{"formula": "Ti3Sn", "sg": "Pmmn", "case": "+2% uniaxial strain along [001]", "xc": "MS-B86bl", "D(E) averaged from about 0.2 eV below to about 0.2 eV above EF [states/eV per atom]": 1.080}
{"formula": "monoclinic Sn4AuP2", "sg": "C2/m", "xc": "WC", "D(E) averaged from about 0.2 eV below to about 0.2 eV above EF [states/eV per atom]": 0.318}
{"formula": "Ta3NbW2C3", "sg": "P3m1", "xc": "WC", "D(E) averaged from about 0.2 eV below to about 0.2 eV above EF [states/eV per atom]": 0.356}
{"formula": "hexagonal Al2MgP2", "sg": "P63/mmc", "case": "in the MgIn2P2 lattice", "xc": "WC", "D(E) averaged from about 0.2 eV below to about 0.2 eV above EF [states/eV per atom]": 0.050}
{"formula": "Zr3Rh2PdAl3", "sg": "P-62m", "xc": "DFT (r2SCAN)", "D(E) averaged from about 0.2 eV below to about 0.2 eV above EF [states/eV per atom]": 0.443}
{"formula": "tetragonal Sc4Sb2PTe", "sg": "P4/mmm", "xc": "r2SCAN+SOC", "D(E) averaged from about 0.2 eV below to about 0.2 eV above EF [states/eV per atom]": 0.265}
{"formula": "La3BiSe2", "sg": "P-3m1", "case": "+1.5% biaxial strain in the (0001) plane", "xc": "BEEF-vdW", "D(E) averaged from about 0.2 eV below to about 0.2 eV above EF [states/eV per atom]": 0.644, "E_strained − E_unstrained [meV per atom]": 3.124, "mean in-plane stress σ∥ (positive = tensile) [GPa]": 1.083}
{"formula": "orthorhombic Al6Ag2NiMo", "sg": "Amm2", "case": "under 3 GPa pressure", "xc": "DFT-LDA", "D(E) averaged from about 0.2 eV below to about 0.2 eV above EF [states/eV per atom]": 0.333}
{"formula": "cubic PtTa", "sg": "Pm-3m", "xc": "OFR2", "D(E) averaged from about 0.2 eV below to about 0.2 eV above EF [states/eV per atom]": 1.351, "average Fermi velocity [10⁵ m/s]": 4.503}
{"formula": "tetragonal SnMn8", "sg": "I4/mmm", "case": "[001] axis strained by +2%, remaining dimensions unchanged", "xc": "DFT (PBEsol)", "D(E) averaged from about 0.2 eV below to about 0.2 eV above EF [states/eV per atom]": 1.194, "E_strained − E_unstrained [meV per atom]": 4.814, "σ (uniaxial, tension positive) [GPa]": 6.500}
{"formula": "orthorhombic Au2Ta", "sg": "Cmmm", "case": "in the TaRh2 lattice", "xc": "WC", "D(E) averaged from about 0.2 eV below to about 0.2 eV above EF [states/eV per atom]": 0.854}
{"formula": "tetragonal CoTa", "sg": "P4/mmm", "xc": "HLE17", "remark": "not the ground state", "D(E) averaged from about 0.2 eV below to about 0.2 eV above EF [states/eV per atom]": 0.403, "average Fermi velocity [10⁵ m/s]": 5.273, "spin polarization ratio near the Fermi energy [%]": 17.23, "largest atomic spin magnetic moment [μ_B]": 1.599}
{"formula": "cubic Co4NbLa", "sg": "F-43m", "xc": "DFT (r2SCAN)", "D(E) averaged from about 0.2 eV below to about 0.2 eV above EF [states/eV per atom]": 1.270}
{"formula": "monoclinic InCa5", "sg": "C2/m", "xc": "BEEF-vdW", "remark": "doubtful", "D(E) averaged from about 0.2 eV below to about 0.2 eV above EF [states/eV per atom]": 0.974}
{"formula": "tetragonal Al5IrFe4", "sg": "P4/mmm", "case": "(001) biaxial strain, ε = -1.6%", "xc": "PBEsol+SOC", "D(E) averaged from about 0.2 eV below to about 0.2 eV above EF [states/eV per atom]": 0.875, "largest atomic spin magnetic moment [μ_B]": 0.755, "largest orbital moment magnitude on any atom [μ_B]": 0.045}
{"formula": "orthorhombic CoPt2Si", "sg": "Fmmm", "xc": "v2-sregTM", "D(E) averaged from about 0.2 eV below to about 0.2 eV above EF [states/eV per atom]": 0.492, "spin polarization ratio near the Fermi energy [%]": -30.64, "largest atomic spin magnetic moment [μ_B]": 1.347}
{"formula": "CoSn2", "sg": "I4/mcm", "case": "-0.75% uniaxial strain along [001]", "xc": "vdW-DF3-opt2", "D(E) averaged from about 0.2 eV below to about 0.2 eV above EF [states/eV per atom]": 0.495}
{"formula": "monoclinic Zr4Hf4CN", "sg": "C2/m", "xc": "WC", "D(E) averaged from about 0.2 eV below to about 0.2 eV above EF [states/eV per atom]": 0.809}
{"formula": "rhombohedral Sn2CdHg2S5", "sg": "R3m", "xc": "WC", "D(E) averaged from about 0.2 eV below to about 0.2 eV above EF [states/eV per atom]": 0.182}
{"formula": "orthorhombic Au2GeTe3", "sg": "Imm2", "xc": "DFT (PBEsol)", "D(E) averaged from about 0.2 eV below to about 0.2 eV above EF [states/eV per atom]": 0.252}
{"formula": "CoPt", "sg": "P-3m1", "case": "+1% biaxial strain in the (0001) plane, other dimensions held", "xc": "DFT (PBEsol)", "D(E) averaged from about 0.2 eV below to about 0.2 eV above EF [states/eV per atom]": 0.742, "average Fermi velocity [10⁵ m/s]": 4.706, "spin polarization ratio near the Fermi energy [%]": -46.05, "largest atomic spin magnetic moment [μ_B]": 1.857, "orbital magnetic moment μL of the most magnetic species [μ_B]": 0.084, "E_strained − E_unstrained [meV per atom]": 5.003, "measured": "CoPt (P4/mmm): ordered moment = 1.7 μB (for Co, on a powder)"}
{"formula": "tetragonal LiPt3Sr2Sb4", "sg": "P-4m2", "xc": "WC", "D(E) averaged from about 0.2 eV below to about 0.2 eV above EF [states/eV per atom]": 0.360}
{"formula": "orthorhombic CuRu2Zr3", "sg": "Cmmm", "xc": "DFT (PBEsol)", "D(E) averaged from about 0.2 eV below to about 0.2 eV above EF [states/eV per atom]": 0.645}
{"formula": "TiPtNiHg", "sg": "I-4m2", "xc": "WC", "D(E) averaged from about 0.2 eV below to about 0.2 eV above EF [states/eV per atom]": 0.972, "average Fermi velocity [10⁵ m/s]": 1.534}